Calculated properties

Crystal	Symmetry	Case	Functional	Remark	Result	lab value
Ru₂AgSn₄	R3̄m	-	DFT-r2SCAN	-	cell volume per atom 21.4 Å^3/atom	-
WNi₇	Fm3̄m	-	DFT-r2SCAN	doubtful	magnetization M 0.21 μB per atom	-
zincblende MgSe	-	-1.5% (001) biaxial strain	DFT-HSE06	-	calculated minimum direct band gap 3.647 eV; median energy of optical transitions 7.406 eV; elastic strain energy 1.871 meV atom⁻¹; mean in-plane normal stress in the tension-positive convention -0.777 GPa	unstrained MgSe (zincblende, F-43m): band gap = 4.0 eV
Pd₄In₃Sn₂Sb	P3m1	-	DFT (LDA)	doubtful: it includes the strain energy of another functional's geometry	formation energy -0.43 eV/atom	-
Ga3Al2As2Sb3	I-4m2	-	TASK	-	calculated minimum direct band gap 1.044 eV	-
Fe₅Ni₇	Cmmm	-	MACE-MPA-0 (machine-learned potential)	-	bulk elastic modulus 176 GPa	-
VRuCoNi	Pmmm	-	MACE-MPA-0 (machine-learned potential)	-	formation energy -0.18 eV/atom	-
C₄H₁₂Br₄FeP	F4̄3m	at 0.5 gigapascals	rVV10	-	calculated band gap 0.93 eV	-
InSb	Pmna	-1.5% strain applied along the [001] axis	PET-MAD-S 1.6 (machine-learned potential)	-	cell volume per atom 27.7 Å^3/atom	unstrained InSb (F-43m): volume = 33.98 Å³/atom (diffraction)
Sr2ZnPBi	Cmc21	at 8 GPa	DFT-r2SCAN	-	a-axis lattice constant 4.294 Å; unit-cell parameter b 15.50 Å; c-axis lattice parameter 7.572 Å; ρ 6.334 g cm⁻³; nearest-neighbor distance averaged over all atoms 2.691 Å; min. Bi–1NN distance 2.903 Å	-
C₂H₆N₄Se₂	P2₁/c	at 1.5 gigapascals	HSE06+D3	-	calculated minimum direct band gap 2.039 eV	-
In₄NPSb₂	R3m	-3% (0001) biaxial strain	DFT (LDA)	-	near-Fermi-level density of states (DOS, window half-width ≈ 0.2 eV) 0.209 states/eV per atom; elastic strain energy 15.49 meV atom⁻¹; mean in-plane normal stress in the tension-positive convention -3.125 GPa	-